First-principles data

1. tetragonal VSiAs (space group I4mm, #107): r2SCAN calculated band gap 0.00 eV
2. trigonal LiGeSbTe₃ (space group P3m1, #156): HSE06 calculated band gap 1.08 eV
3. orthorhombic germanium difluoride (space group P2₁2₁2₁, #19): DD-r2SCANH with spin-orbit coupling calculated band gap 6.88 eV
4. Cs3GaWO6 (space group P2/m): HSE06 calculated band gap 4.82 eV
5. trigonal PdKCsC₂ (space group P3m1, #156): HSE06 calculated band gap 2.47 eV
6. trigonal AlInTeO₆ (space group P312, #149): DD-r2SCANH with spin-orbit coupling calculated band gap 5.36 eV
7. monoclinic La₃B₂N₃ (space group P2/m, #10): r2SCAN calculated band gap 0.00 eV
8. orthorhombic PtRb₂As₂ (space group Cmcm, #63): HSE06 calculated band gap 1.19 eV
9. Cs2TlInF6 (space group Fm-3m): HSE06 calculated band gap 5.49 eV
10. KMoO3F (space group P21/m): DD-r2SCANH with spin-orbit coupling calculated band gap 6.69 eV
11. antifluorite sodium selenide (space group Fm3̄m, #225): r2SCAN calculated band gap 2.67 eV
12. double perovskite TiCa₂SiO₆: HSE06 calculated band gap 4.10 eV
13. trigonal PbGaBaH (space group P3m1, #156): HSE06 calculated band gap 0.00 eV
14. monoclinic Sr₄Ba₂N₃H₃ (space group C2/m, #12): r2SCAN+rVV10 calculated band gap 1.75 eV
15. monoclinic WPb₂O₅ (space group Cc, #9): HSE06 calculated band gap 3.55 eV; vs experimental value: WPb2O5 (C2/m): optical gap = 3.9 eV (at an unstated temperature, by ultraviolet and visible reflectance, on a powder)
16. monoclinic scandium borate (space group C2/c, #15): HSE06 calculated band gap 6.24 eV